Computed values

| compound | space group | case | theory | remark | result | measured |
|---|---|---|---|---|---|---|
| SnS | - | freestanding sheet | hybrid DFT (HSE06) | - | electron affinity (EA) 3.42 eV | - |
| Sr$_{4}$Te$_{3}$Se | No. 221 | - | RPBE | - | theoretical minimum vertical band gap 1.831 eV | - |
| Cd$_{3}$B$_{2}$Ge$_{3}$C$_{2}$ | No. 187 | at a pressure of 6 GPa | DFT (LDA) | - | average DOS within approximately ±0.2 eV of the Fermi level 0.316 states/eV per atom | - |
| NbMoN$_{2}$ | No. 187 | - | SevenNet-0 (machine-learned potential) | - | V/N 10.8 Å³/atom | - |
| ScGaAl$_{2}$N$_{4}$ | No. 99 | uniaxially strained by -2% along [100] | WC | - | theoretical minimum vertical band gap 0.616 eV | - |
| Li2PdO2 | Immm | - | PET-OMat-S (machine-learned potential) | without LO-TO splitting | highest phonon wavenumber at q = 0 (without LO–TO splitting) 592 cm⁻¹ | - |
| GeTiO$_{3}$ | - | freestanding sheet | r2SCAN+rVV10 | - | VBM depth below vacuum 6.09 eV | - |
| Mg$_{3}$ZnO$_{4}$ | No. 156 | - | MACE-MPA-0+D3(BJ) (machine-learned potential) | - | E$_{form}$ -2.52 eV/atom | - |
| CuAu-I-type Ga$_{2}$AsSb | - | - | DFT (PBEsol) | - | bulk modulus 59 GPa | - |
| MnFeCoNi$_{5}$ | No. 25 | +1.2% biaxial strain parallel to (001) | DFT (PBEsol) | - | longest Fe bond length in the first coordination shell 2.507 Å; ε$_{zz}$ (z normal to the (001) plane) -1.418 % | - |
| BaSi2 | P6/mmm | at 1.5 GPa | DFT (PBE) | without LO-TO splitting | highest phonon wavenumber at q = 0 (without LO–TO splitting) 425 cm⁻¹ | BaSi2 (orthorhombic, Pnma): highest zone-centre phonon = 486 cm⁻¹ (film, Raman microscopy) |
| Pt$_{3}$Co$_{5}$Si$_{8}$ | No. 8 | - | PET-OMat-S (machine-learned potential) | - | E$_{form}$ -0.59 eV/atom | - |
| SrAl4 | I4/mmm | +3% biaxial strain in the (110) plane | revPBE | - | average DOS within approximately ±0.2 eV of the Fermi level 0.293 states/eV per atom | - |
| YZnGaO$_{4}$ | No. 160 | +0.8% biaxial strain parallel to (10$\bar{1}$0) | BLYP | - | effective mass of electrons 0.36 m_0 | - |
| ScTaMo$_{2}$ | No. 10 | - | DFT (PBE) | - | E$_{form}$ 0.10 eV/atom | - |
| InGaNSb | No. 26 | - | DFT (LDA) | - | theoretical band gap 0.00 eV | - |
| YFe$_{2}$ | No. 194 | spin polarisation off | WC | - | average DOS within approximately ±0.4 eV of the Fermi level 1.700 states/eV per atom | - |
| Hf$_{3}$TiN$_{4}$ | No. 221 | under uniaxial strain of +2.4% in the [111] direction, other dimensions fixed | CHGNet 0.3.0 (machine-learned potential) | - | E(ε) − E(0) 5.965 meV/atom; applied uniaxial stress (σ > 0 for tension) 7.008 GPa | - |
| MoS$_{2}$ | - | freestanding sheet, biaxial in-plane strain ε = +4.5% | non-SCC DFTB+LJ (tight binding) | without LO-TO splitting | highest phonon wavenumber at q = 0 (without LO–TO splitting) 680 cm⁻¹ | - |
| HfTaC$_{2}$ | No. 123 | at the lattice parameters of TiTaC$_{2}$ | LDA+SOC | - | average DOS within approximately ±0.2 eV of the Fermi level 0.266 states/eV per atom; mean magnitude of the group velocity on the Fermi surface 7.785 10⁵ m/s | - |
| SrAl$_{2}$SnO$_{6}$ | No. 123 | - | DFT (PBE) | doubtful: it includes the strain energy of another functional's geometry | E$_{form}$ -2.22 eV/atom | - |
| c-BAs | - | - | GFN1-xTB (tight binding) | - | bulk modulus 158 GPa | bulk modulus = 148 GPa (zinc blende) |
| BaSrNiAsO$_{6}$ | No. 216 | uniaxially strained by +2% along [001] | PET-MAD-S 1.6 (machine-learned potential) | - | E(ε) − E(0) 0.867 meV/atom; applied uniaxial stress (σ > 0 for tension) 0.663 GPa | - |
| 2H-AlP | - | under uniaxial strain of +3% in the [11$\bar{2}$0] direction, other dimensions fixed | PET-OMat-S (machine-learned potential) | - | E(ε) − E(0) 8.430 meV/atom; applied uniaxial stress (σ > 0 for tension) 4.196 GPa | - |